formula, space group, system, theory, remark, result, lab value
TaTiSi2, Amm2, -, SG4, -, enthalpy of formation -0.75 eV atom⁻¹, -
AuCu2Al, Pmmm, -, DFT (PBEsol), -, cell volume per atom 13.5 Å3/atom, -
CN, Pnnm, "ε_[010] = +0.5%, uniaxial", r2SCAN meta-GGA, without LO-TO splitting, highest-frequency Γ mode without LO–TO splitting 1348 cm⁻¹, "unstrained CN (Pbca): highest zone-centre phonon = 2340 cm⁻¹ (20 K, Raman spectroscopy)"
W2AlC, P6_3/mmc, "-2.25% equibiaxial strain in (10-10), other strain components zero", r2SCAN meta-GGA, -, minimum optical phonon frequency ω_min at the Γ point (imaginary modes negative) 63.96 cm⁻¹, -
Y2Pt2In, Immm, -, optB86b-vdW, -, average DOS within approximately ±0.2 eV of the Fermi level 0.601 states/eV per atom, -
WTi3C4, P-6m2, -, r2SCAN+D3(BJ)-ATM, -, average DOS within approximately ±0.2 eV of the Fermi level 0.797 states/eV per atom, -
NiAl7, Fm-3m, on the lattice of TiAl7, DFT (PBEsol), "doubtful: the k-mesh, or the interpolation on it, may be too coarse", average DOS within approximately ±0.2 eV of the Fermi level 0.489 states/eV per atom, -
SrSiSO6, P312, -, PBEsol+D3(BJ), -, average electron effective mass 0.63 mₑ, -
YNbO4, F-43m, -, r2SCAN meta-GGA, -, enthalpy of formation -3.15 eV atom⁻¹, -
Cu2ZrP2, P-3m1, -, DFT (PBEsol), -, enthalpy of formation -0.73 eV atom⁻¹, -
Na2MgI4, I4/mmm, -, PET-MAD-S 1.6 (machine-learned potential), -, minimum optical phonon frequency ω_min at the Γ point (imaginary modes negative) -63.17 cm⁻¹, -
CoCu2, C2/m, -, DFT (PBEsol), -, mean distance between the cobalt site and the 12 closest atoms 2.496 Å, -
h-BN, -, "ε_[1-100] = +0.75%, uniaxial", DFT-LDA, -, minimum optical phonon frequency ω_min at the Γ point (imaginary modes negative) 30.16 cm⁻¹, -
Mg3NBi, Pm-3m, -, DFT (PBEsol), -, enthalpy of formation -0.57 eV atom⁻¹, -
ZnGa4P4S, R3m, +1.5% equibiaxial strain in (11-20), HSE06 hybrid DFT, -, calculated minimum direct band gap 2.330 eV, -
Li3CuCl4, I-42m, -, mBEEF, -, enthalpy of formation -1.71 eV atom⁻¹, -